HSE predicts that germanium(II) bromide in Fd-3m, no. 227 has a calculated min. direct gap of 3.44 eV. r²SCAN predicts that ScTa3N6 in F-43m, no. 216 has a calculated min. direct gap of 1.17 eV. HSE predicts that calcium dicarbide in I4/mmm, no. 139 has a calculated min. direct gap of 3.76 eV. Measurements on CuBS2 (I-42d) find an optical gap of 3.61 eV (at an unstated temperature, by diffuse reflectance, on a powder). HSE gives CuBS2 in P63/m, no. 176 a calculated min. direct gap of 3.04 eV.